Simulation summary

Formula & Symmetry & Case & Theory & Remark & Result & measured \\
\hline
tetragonal YFeNiSi2 (yttrium iron nickel silicide) & I-4m2 & (100)-oriented surface, thickness t = 7.7 Å & RPBE & doubtful & mean density of states in a window of roughly ±0.2 eV centred on EF 0.768 states/eV per atom & - \\
rhombohedral HfSn3S8 (hafnium tin sulfide) & R-3m & phosphorus-on-sulfur substitution (P_{S}) (next to 3 Sn), 1-in-32 replacement & DFT-PBE & - & M_tot per cell 1 Bohr magnetons; maximum site-projected spin moment 0.332 Bohr magnetons & - \\
Mg2SnSiN4 & P21 & - & SevenNet-0 (machine-learned potential) & - & bulk modulus B 141 GPa & - \\
tetragonal ZrCoNiSi2 (zirconium cobalt nickel silicide) & I-4m2 & (100)-oriented surface, thickness t = 7.4 Å & DFT-PBEsol & - & average nearest-neighbor distance ⟨dNN⟩ 2.309 angstrom; film thickness t from the outermost nuclear positions 5.924 angstrom; closest atom–atom distance 2.181 angstrom & - \\
TiSnSe4 & P2/m & sheet, 1 layer & PBE+D3(BJ) & - & work function Φ 5.64 eV & - \\
orthorhombic NbW2Mo intermetallic & Cmm2 & (010)-oriented surface, thickness t = 4.5 Å & DFT-PBEsol & - & average nearest-neighbor distance ⟨dNN⟩ 2.570 angstrom; film thickness t from the outermost nuclear positions 2.384 angstrom; closest atom–atom distance 2.507 angstrom & - \\
orthorhombic Pd2InAs (palladium indium arsenide) & Pmn21 & - & DFT (LDA) & - & unit cell dimension a 3.544 angstrom; lattice parameter b 6.184 angstrom; unit-cell parameter c 6.215 angstrom; crystallographic density Dx 9.816 g/cm³; average nearest-neighbor distance ⟨dNN⟩ 2.557 angstrom; closest atom–atom distance 2.492 angstrom & - \\
alumotantite (aluminum tantalate) & - & (010)-oriented surface, thickness t = 16.9 Å & HSE06@PBE & - & ionization energy 8.35 eV & - \\
monoclinic InGaSb2 (indium gallium antimonide) & Cm & (010)-oriented surface, thickness t = 11.4 Å & DFT-PBEsol & - & work function Φ 4.33 eV & - \\
orthorhombic FeCoB2 (iron cobalt boride) & Pmn21 & (100)-oriented surface, thickness t = 7.5 Å & DFT-PBEsol & - & total magnetic moment per atom 0.28 Bohr magnetons per atom & - \\
(11-20)-oriented rhombohedral TaSiC2 surface & R3m & thickness t = 6.4 Å & DFT (r2SCAN) & - & average nearest-neighbor distance ⟨dNN⟩ 1.884 angstrom; film thickness t from the outermost nuclear positions 4.866 angstrom; closest atom–atom distance 1.788 angstrom & - \\
alpha-CsCl & Pm-3m & - & DFT-PBEsol & - & atomic volume 33.5 Å³/atom & volume 35.04 Å³/atom (diffraction) \\